r²SCAN-L predicts that monoclinic Cu2GeS3 (Cc) has a theoretical direct gap Eg^dir of 0.23 eV. Experimentally, Cu2GeS3 (Cc) has a band gap of 1.59 eV (exciton photoluminescence). r²SCAN+rVV10 gives cubic RbBH4 (F-43m) a theoretical direct gap Eg^dir of 6.44 eV. HSE06+D3 gives β-NaFeO2-type LGSe a theoretical direct gap Eg^dir of 3.39 eV. Experiment gives it a band gap of 3.13 eV (295 K, optical transmittance). vdW-DF2 gives olivine lithium nickel phosphate a theoretical direct gap Eg^dir of 1.64 eV. As measured, LiNiPO4 (Pnma) has an optical gap of 5.1 eV (powder, main absorption edge in diffuse reflectance). B3LYP gives Ca2InNbO6 (P21/c) a theoretical direct gap Eg^dir of 5.46 eV. LC-ωPBE gives Tl3TaS4 (thallium tantalum sulfide) (I-43m) (on the r2SCAN+rVV10 structure) a theoretical direct gap Eg^dir of 7.68 eV. Experimentally, Tl3TaS4 (I-43m) has a band gap of 2.7 eV (optical absorption edge). PBE0 predicts that scacchite (manganese chloride) has a theoretical direct gap Eg^dir of 6.06 eV. r²SCAN+rVV10 predicts that AgI2O8V (Pccn) has a theoretical direct gap Eg^dir of 1.46 eV. r²SCANh gives Ba2HgS5 (barium mercury sulfide) (Pnma) a theoretical direct gap Eg^dir of 2.60 eV. DFT-HSE06 gives B1 holmium mononitride (on the r2SCAN structure) (remark: 4f levels left out) a theoretical direct gap Eg^dir of 1.36 eV. Measurements on HoN (Fm-3m) find a smallest direct gap of 1.48 eV (film, optical spectroscopy). DFT-r2SCAN gives KNb3O8 (potassium triniobate) (Cmcm) a theoretical direct gap Eg^dir of 3.22 eV. PBE0 predicts that Ba3Dy2P4S16 (Pbcn) (on the r2SCAN structure) (remark: 4f levels left out) has a theoretical direct gap Eg^dir of 4.14 eV.